First-principles data

With PBEsol+DMFT at 600 K with J = 0.4 eV, we obtain for O'3-NaNiO2 (j: 0.4, double counting: following, kelvin: 600) a magnetic-ion character at the poorer band edge in DMFT, set to 0 if gapless or if a wide band determines the gap of 56 %. Calculations on Cl1 Cs2 F5 Pd1 [I4mm] with r²SCAN yield a density of 4.25 g/cm3, a decomposition energy ΔEd (compound minus competing phases) of 22 meV atom⁻¹ and a cohesive energy Ec of 3.43 eV per atom. Calculations on Na2Mn3F12 [P312] with r²SCAN+U (remark: the magnetic order is undecided) yield a maximum magnetic moment on an individual atom of 4.17 Bohr magnetons, a volume magnetization μ0M of 0.62 T and an E(lowest non-FM order) − E(FM) of 0.0 meV per magnetic atom. With r²SCAN, we obtain for BiF3 [Pnma] a bulk elastic modulus of 62 GPa. With r²SCAN+rVV10, we obtain for CsLa2CuSe4 [Cmcm] a ΔEf of -1.83 eV per atom. Calculations on Br2 I3 Si2 [P-1] with r²SCAN+D4 yield a volume per atom of 39.3 A^3/atom. Calculations on ZrNbCo [Fddd] with GGA-PBE yield a rigidity modulus of 37 GPa and a Young's modulus of 102 GPa. Calculations on As1 Si1 Ta1 [P4/nmm] with GGA-PBE yield a rigidity modulus of 103 GPa and a Young's modulus of 255 GPa. Calculations on Cs1 F3 Mn1 [R-3m] with r²SCAN yield a ΔEf of -2.97 eV per atom. With PBE0, we obtain for delta-AlO(OH) [Pmn21] a calculated direct band gap of 8.63 eV, a density of 3.53 g/cm3 and a decomposition energy ΔEd (compound minus competing phases) of 36 meV atom⁻¹. Experimentally, it has a density of 3.533 g/cm³ (δ). Calculations on Lu1 O3 Sb1 [Pnma] with r²SCAN yield a volume per atom of 14.1 A^3/atom. Calculations on As1 Fe2 N1 Sr1 [Cmcm] with r²SCAN yield a density of 6.15 g/cm3, a decomposition energy ΔEd (compound minus competing phases) of 34 meV atom⁻¹, a cohesive energy Ec of 4.37 eV per atom and a total density of states (TDOS) at EF of 0.11 per eV per atom. With r²SCAN, we obtain for As2 Li2 Sr1 [I4/mmm] a ΔEf of -1.00 eV per atom. Calculations on scheelite-type LiGdW2O8 [I-4] with r²SCAN+U (remark: the magnetic order is undecided) yield a maximum magnetic moment on an individual atom of 6.89 Bohr magnetons, a volume magnetization μ0M of 0.54 T and an E(lowest non-FM order) − E(FM) of 0.0 meV per magnetic atom. With r²SCAN+U, we obtain for Fe1 O6 Rh1 Sr2 [I4/mmm] a volume per atom of 12.1 A^3/atom. Calculations on Ca2 Cr1 O6 Re1 [P21/c] with r²SCAN+U yield a maximum magnetic moment on an individual atom of 2.29 Bohr magnetons, a volume magnetization μ0M of 0.10 T, a magnitude of the spin polarization at the Fermi level of 100 % and an E(lowest non-FM order) − E(FM) of -89 meV per magnetic atom. With HSE06, we obtain for Bi2 O2 S1 [Pnnm] a volume per atom of 17.9 A^3/atom. Calculations on Al2 Co9 Fe6 Y2 [R-3m] (transition: Curie) with PBE force theorem, Monte Carlo yield a Curie temperature from the magnetic force theorem of 1025 K. Calculations on H6 Ir1 K2 Tl1 [Fm-3m] (start: HSE06) with GW (G₀W₀@HSE06) yield a calculated bandgap energy of 3.61 eV. With mBJ, we obtain for As2 K1 Na1 Pt1 [P21/c] a calculated Eg^dir − Eg (mBJ) of 0.56 eV. With GGA-PBE, we obtain for Ba2 Bi1 La1 O6 [P21/c] a net magnetic moment μ of 0.00 μB/atom. With r²SCAN, we obtain for Pd3 Sb1 [I4/mcm] a ΔEf of -0.36 eV per atom. Calculations on FeVO4-II with GGA-PBE yield a maximum magnetic moment on an individual atom of 3.61 Bohr magnetons, a volume magnetization μ0M of 0.00 T and an E(lowest non-FM order) − E(FM) of -112 meV per magnetic atom. Measurements on FeVO4 (P-1) find an ordered moment of 4.51 μB (for Fe, the largest of three sites, along the ellipse's major axis, at 2 K, by neutron diffraction). Calculations on SmRh [Pm-3m] with r²SCAN yield a density of 9.98 g/cm3, a decomposition energy ΔEd (compound minus competing phases) of 12 meV atom⁻¹ and a total density of states (TDOS) at EF of 0.58 per eV per atom.